tetragonal Al2RuCo (P4/mmm), uniaxial ε_[001] = +3%, ε_⊥ = 0 / DFT-r2SCAN / near-Fermi-level density of states (DOS, window half-width ≈ 0.2 eV): 0.451 states/eV per atom / ⟨v_F⟩: 4.754 10⁵ m/s
SnGe (R-3m), +2% biaxial strain in the (0001) plane / DFT-PBE / near-Fermi-level density of states (DOS, window half-width ≈ 0.2 eV): 0.182 states/eV per atom / ⟨v_F⟩: 4.882 10⁵ m/s
Mg2CdPb (F-43m) / revPBE / near-Fermi-level density of states (DOS, window half-width ≈ 0.2 eV): 0.408 states/eV per atom
L10 PtFe (P4/mmm), biaxial ε_∥ = +0.5%, (001) plane / DFT (LDA) / near-Fermi-level density of states (DOS, window half-width ≈ 0.2 eV): 0.707 states/eV per atom / ⟨v_F⟩: 4.682 10⁵ m/s / spin polarisation in the vicinity of the Fermi level: -20.58 % / highest spin magnetic moment among all atomic sites: 2.685 Bohr magnetons / strain energy: 0.647 meV per atom / average in-plane stress (σ_xx + σ_yy)/2 (tensile > 0): 1.849 GPa; vs expt.: PtFe (P4/mmm): ordered moment = 2.8 μB (for Fe, by neutron diffraction, on a bulk sample)
hexagonal IrAl3 (P63/mmc) / DFT (LDA) / near-Fermi-level density of states (DOS, window half-width ≈ 0.2 eV): 0.283 states/eV per atom
InGaAsSb (R3m), +3.6% biaxial strain in the (0001) plane / PBE+D3(BJ) / near-Fermi-level density of states (DOS, window half-width ≈ 0.2 eV): 0.110 states/eV per atom / strain energy: 20.27 meV per atom / average in-plane stress (σ_xx + σ_yy)/2 (tensile > 0): 2.981 GPa
hexagonal Mo2WTaC4 (P-6m2) / DFT-PBE / near-Fermi-level density of states (DOS, window half-width ≈ 0.2 eV): 0.296 states/eV per atom
hexagonal AlPdY / r²SCAN+rVV10 / near-Fermi-level density of states (DOS, window half-width ≈ 0.2 eV): 0.632 states/eV per atom
bct Sn (I4/mmm) / DFT-PBEsol / near-Fermi-level density of states (DOS, window half-width ≈ 0.2 eV): 0.540 states/eV per atom / ⟨v_F⟩: 15.31 10⁵ m/s / Voigt–Reuss–Hill shear modulus: 12.54 GPa / aggregate Young's modulus Y (VRH): 35.00 GPa / elastic constant C11: 61.10 GPa / elastic constant C12: 50.72 GPa; vs expt.: Sn (I41/amd): Young's modulus = 55 GPa (polycrystal, rolled); Sn (body-centred tetragonal, I41/amd): shear modulus = 19 GPa
monoclinic Sn4Cu3Au (P2/m), pressurized to 3 GPa / DFT-PBE / near-Fermi-level density of states (DOS, window half-width ≈ 0.2 eV): 0.332 states/eV per atom
Zr3Ag3Hg2 (Pmm2) / DFT (LDA) / near-Fermi-level density of states (DOS, window half-width ≈ 0.2 eV): 0.613 states/eV per atom
Rh2P (Fm-3m) / DFT-PBE / near-Fermi-level density of states (DOS, window half-width ≈ 0.2 eV): 0.326 states/eV per atom / ⟨v_F⟩: 8.376 10⁵ m/s
TiNiSi4 (R-3m) / DFT-r2SCAN / near-Fermi-level density of states (DOS, window half-width ≈ 0.2 eV): 0.312 states/eV per atom
monoclinic NiPt3GeSi3 (Pm), +1% [100] uniaxial strain / DFT-r2SCAN / near-Fermi-level density of states (DOS, window half-width ≈ 0.2 eV): 0.257 states/eV per atom
cubic Hg2O (Pn-3m) / DFT-PBEsol (remark: doubtful) / near-Fermi-level density of states (DOS, window half-width ≈ 0.2 eV): 0.319 states/eV per atom
tetragonal FeCl2 (P42/mnm) / DFT-PBEsol (remark: not the ground state) / near-Fermi-level density of states (DOS, window half-width ≈ 0.2 eV): 1.218 states/eV per atom / spin polarisation in the vicinity of the Fermi level: -100 % / highest spin magnetic moment among all atomic sites: 3.431 Bohr magnetons; vs expt.: FeCl2 (hexagonal, R-3m): ordered moment = 4.4 μB (for Fe, neutron diffraction)
rhombohedral OsPtLi2O6 (R-3), biaxial ε_∥ = -3%, (0001) plane / revTPSS / near-Fermi-level density of states (DOS, window half-width ≈ 0.2 eV): 0.408 states/eV per atom
monoclinic Al2NiCo (P21) / AM05 / near-Fermi-level density of states (DOS, window half-width ≈ 0.2 eV): 0.764 states/eV per atom
orthorhombic Al4TeSeP2 (Fmm2) / DFT (LDA) / near-Fermi-level density of states (DOS, window half-width ≈ 0.2 eV): 0.308 states/eV per atom
trigonal MoWC (P3m1) / DFT-PBEsol / near-Fermi-level density of states (DOS, window half-width ≈ 0.2 eV): 0.462 states/eV per atom / ⟨v_F⟩: 6.597 10⁵ m/s
tetragonal Ag3Ni (P4/mmm), uniaxial ε_[110] = -1.5%, ε_⊥ = 0 / DFT-PBEsol (remark: doubtful) / near-Fermi-level density of states (DOS, window half-width ≈ 0.2 eV): 0.547 states/eV per atom
Cu2AuAg (Pmm2), -0.5% biaxial strain in the (001) plane / DFT-PBE / near-Fermi-level density of states (DOS, window half-width ≈ 0.2 eV): 0.291 states/eV per atom / strain energy: 0.595 meV per atom / average in-plane stress (σ_xx + σ_yy)/2 (tensile > 0): -0.937 GPa
orthorhombic ScB3N4 (Pmm2) / DFT (LDA) / near-Fermi-level density of states (DOS, window half-width ≈ 0.2 eV): 0.183 states/eV per atom
monoclinic Pt3PdSiGe3 (Pm), (010) plane strained biaxially by +1.6%, remaining dimensions unchanged / PBE+rVV10L / near-Fermi-level density of states (DOS, window half-width ≈ 0.2 eV): 0.264 states/eV per atom